{"compound": "MoN", "space_group": "P63/mmc", "system": "+0.8% biaxial strain in the (0001) plane", "method": "PBE", "mean density of states in a window of roughly ±0.2 eV centred on EF [states/eV per atom]": 0.404, "energy difference ΔE with respect to the unstrained lattice [meV/atom]": 2.534, "mean in-plane normal stress in the tension-positive convention [GPa]": 5.312}
{"compound": "PdNi₇", "space_group": "#12", "method": "PET-OMat-S (machine-learned potential)", "formation energy [eV/atom]": 0.0}
{"compound": "CsCl-type AgLi", "space_group": "Pm-3m", "method": "SevenNet-0 (machine-learned potential)", "average volume per atom [Å³ per atom]": 16, "observed": "volume = 15.90 Å³/atom (diffraction)"}
{"compound": "In₂GaAl₄P₇", "space_group": "#44", "system": "-1% (001) biaxial strain", "method": "PBE", "hole effective mass (harmonic mean over directions) [m_0]": 0.359, "energy difference ΔE with respect to the unstrained lattice [meV/atom]": 1.649, "mean in-plane normal stress in the tension-positive convention [GPa]": -1.180}
{"compound": "NiSe", "system": "sheet", "method": "PBE", "mean density of states in a window of roughly ±0.2 eV centred on EF [states/eV per atom]": 1.326, "spin polarization near EF [%]": -27.34, "maximum local spin moment [Bohr magnetons]": 0.594}
{"compound": "Mn₃SnC", "space_group": "#221", "method": "MACE-MPA-0 (machine-learned potential)", "average volume per atom [Å³ per atom]": 12}
{"compound": "H₂ZnSO₅", "space_group": "#2", "system": "-3.6% (100) biaxial strain", "method": "PBEsol+D3(BJ)", "remark": "doubtful: the differences between the cells may be largely numerical noise or rounding", "hole effective mass (harmonic mean over directions) [m_0]": 2.165}
{"compound": "Sn₃N₄", "space_group": "#220", "method": "RPBE", "remark": "doubtful: it includes the strain energy of another functional's geometry", "formation energy [eV/atom]": 0.5}
{"compound": "CrPb2O5", "space_group": "C2/m", "system": "+1.6% uniaxial strain along [100], other dimensions held", "method": "r2SCAN", "energy difference ΔE with respect to the unstrained lattice [meV/atom]": 1.106, "uniaxial stress (tension positive) [GPa]": 1.333}
{"compound": "Hf₃Ti₂Ga₃", "space_group": "#193", "system": "+2.4% (0001) biaxial strain", "method": "revPBE", "remark": "doubtful: the average over energy may be far from the value at the Fermi level itself, and can even change the other way", "mean density of states in a window of roughly ±0.4 eV centred on EF [states/eV per atom]": 0.935}
{"compound": "W₂TeCrO₁₂", "space_group": "#47", "system": "constrained to the W₂TeMoO₁₂ lattice", "method": "PBEsol", "remark": "doubtful", "average nearest-neighbor distance [Å]": 1.879, "average distance from the Cr site to its 6 nearest neighbors [Å]": 1.863}
{"compound": "ScTaO₄", "space_group": "#115", "system": "10 GPa", "method": "LDA", "remark": "doubtful", "average nearest-neighbor distance [Å]": 1.986, "shortest Ta–X distance (X in the first shell) [Å]": 1.956, "first-shell Ta bond distance (max.) [Å]": 1.956}
{"compound": "Sc₂TaNbO₈", "space_group": "#82", "system": "(001) plane strained biaxially by -3%, remaining dimensions unchanged", "method": "r2SCAN", "hole effective mass (harmonic mean over directions) [m_0]": 1.574, "mean in-plane normal stress in the tension-positive convention [GPa]": -17.55}
{"compound": "LiPd", "space_group": "P-6m2", "system": "+3% biaxial strain in the (10-10) plane, other dimensions held", "method": "PBE", "mean density of states in a window of roughly ±0.2 eV centred on EF [states/eV per atom]": 0.340, "mean Fermi velocity ⟨vF⟩ [10⁵ m/s]": 7.108, "energy difference ΔE with respect to the unstrained lattice [meV/atom]": 12.20, "mean in-plane normal stress in the tension-positive convention [GPa]": 4.516}
{"compound": "Ba₂SrRu₃O₉", "space_group": "#123", "method": "PBEsol", "average volume per atom [Å³ per atom]": 12}
{"compound": "WO₃", "space_group": "#113", "system": "+2% (001) biaxial strain", "method": "PET-OMat-S (machine-learned potential)", "remark": "doubtful", "energy difference ΔE with respect to the unstrained lattice [meV/atom]": 14.30, "mean in-plane normal stress in the tension-positive convention [GPa]": 6.739}
{"compound": "Cu2InGaO4", "space_group": "P-3m1", "method": "r2SCAN", "formation energy [eV/atom]": -1.4}
{"compound": "Y₂Sc₂InN₅", "space_group": "#107", "system": "-1% (001) biaxial strain", "method": "MACE-MPA-0 (machine-learned potential)", "average volume per atom [Å³ per atom]": 13}
{"compound": "Pb2NiVO6", "space_group": "C2/m", "method": "r2SCAN", "maximum local spin moment [Bohr magnetons]": 1.660}
{"compound": "Ti₃Ta₃C₄Si₂", "space_group": "#156", "method": "AM05", "formation energy [eV/atom]": -0.8}
{"compound": "SnSiO₄", "space_group": "#3", "system": "under uniaxial strain of -4.5% in the [010] direction", "method": "LAK", "conduction-band effective mass [m_0]": 0.45}
{"compound": "PdNiSi₂", "space_group": "#26", "method": "PET-OMat-S (machine-learned potential)", "average volume per atom [Å³ per atom]": 14}
{"compound": "WMoSSe3", "space_group": "P3m1", "system": "-1.5% biaxial strain in the (0001) plane", "method": "GFN1-xTB (tight binding)", "average volume per atom [Å³ per atom]": 18}
{"compound": "In₂GaSb₂Bi", "space_group": "#8", "method": "PET-MAD-S 1.6 (machine-learned potential)", "Voigt–Reuss–Hill shear modulus [GPa]": 22.30, "Young's modulus (Voigt–Reuss–Hill average) [GPa]": 56.48, "isotropic Poisson ratio (VRH)": 0.266, "polycrystalline longitudinal sound velocity [km s⁻¹]": 3.379, "isotropic aggregate VS [km s⁻¹]": 1.907, "θD from elastic constants [K]": 195.1}